Calculations on Hf2ZrTiO8 (C222) (ε_[001] = +1.6%, uniaxial) with HSE06 yield a computed minimum direct energy gap of 4.519 eV.
Calculations on B1 LiH with PBE yield an ε_∞ (isotropic average) of 4.404, a zero-frequency electronic refractive index (directional average) of 2.099 and a Δn (n_e − n_o) of 0.000. Experiment gives it an electronic permittivity of 3.6 (low temperature) and a refractive index of 1.9847 (at 589.2 nm, 298 K, prism refraction).
With PBE+D3(BJ), we obtain for MoW3S8 (R3m) (-2.25% biaxial strain in the (0001) plane) a strain-induced change in total energy of 17.40 meV per atom and an average of the two in-plane principal stresses (tension taken as positive) of -7.248 GPa.
With PBEsol, we obtain for Cs2HgCl4 (P21) (-1.6% biaxial strain in the (010) plane) a cell parameter a of 7.310 Å, a length of lattice vector b of 7.464 Å, a c of 9.563 Å, a ρ_calc of 4.111 g/cm^3, an average nearest-neighbor distance of 2.744 Å and a min. Cs–1NN distance of 3.374 Å.
With HSE06, we obtain for MnN (Fm-3m) a magnetic moment per atom of 1.87 μB/atom.
Calculations on In2AsSb (P-4m2) with PET-OMat-S (machine-learned potential) yield a ΔE_f of -0.16 eV/atom.
Calculations on LaLuTa2O8 (P2) with PBEsol yield a harmonic mean of the directional hole effective masses of 3.936 m_e.
Calculations on face-centered cubic Pt (under 3 GPa pressure) with MACE-MPA-0 (machine-learned potential) yield a V/N of 15.5 Å³ per atom. Experimentally, Pt (Fm-3m) at ambient pressure has a volume of 15.09 Å³/atom (diffraction).
Calculations on HfSi5C3Ge3 (Pm) with PBEsol yield an average DOS within approximately ±0.4 eV of the Fermi level of 0.298 states/eV per atom.
Calculations on MgCd2S3 (P63mc) (at 1.5 GPa) with PBE yield a V/N of 24.4 Å³ per atom.
Calculations on MnIr3O4F6 (Fm-3m) with r2SCAN yield a largest local spin magnetic moment μ_spin of 4.670 Bohr magnetons.
Calculations on CrPC (R-3m) with rev-vdW-DF2 yield an average DOS within approximately ±0.2 eV of the Fermi level of 0.665 states/eV per atom.
With PBE, we obtain for Zr2V3C2N3 (I4mm) (on the lattice of Zr2Nb3C2N3) (remark: doubtful: differences from other cells or methods may come from unequal k-meshes, smearings or other settings) a largest local spin magnetic moment μ_spin of 0.925 Bohr magnetons.
With PBE, we obtain for SnGeN2 (I-42d) (under 3 GPa pressure) a computed E_g of 0.00 eV.
With PBEsol, we obtain for SnSiC2 (P3m1) an average DOS within approximately ±0.4 eV of the Fermi level of 0.209 states/eV per atom.
Calculations on Nb3CN2 (C2/m) with PET-OMAD-S (machine-learned potential) yield a V/N of 10.7 Å³ per atom.
With SevenNet-0 (machine-learned potential), we obtain for Ba3O2Se (I4/mmm) a ΔE_f of -2.21 eV/atom.
With MACE-MPA-0 (machine-learned potential), we obtain for Cd2ZnTe3 (P3m1) (P3m1 order with 17% unlike pairs) a V/N of 34.4 Å³ per atom.
Calculations on YH3 (Fm-3m) with r2SCAN yield a V/N of 8.6 Å³ per atom. Experimentally, YH3 (P-3c1) has a volume of 9.57 Å³/atom (diffraction).
Calculations on LaAgSb2 (P4/nmm) ((100)-plane biaxial strain: +2.4%, cell clamped out of plane) with PBEsol yield a strain-induced change in total energy of 13.56 meV per atom and an average of the two in-plane principal stresses (tension taken as positive) of 3.379 GPa.
With r2SCAN, we obtain for a sheet of CoCl2 an electron affinity of 5.35 eV.
With AM05, we obtain for SrHfO3 (R3m) a V/N of 13.8 Å³ per atom.
With PET-OMat-S (machine-learned potential), we obtain for Hg2Re2O7 (Fd-3m) a lowest zone-center optical phonon frequency (negative if imaginary) of 54.52 1/cm.
Calculations on CdZn4S5 (R3m) (-2.4% biaxial strain in the (10-10) plane) with PBE yield a harmonic mean of the directional hole effective masses of 0.574 m_e, a strain-induced change in total energy of 8.663 meV per atom and an average of the two in-plane principal stresses (tension taken as positive) of -2.764 GPa.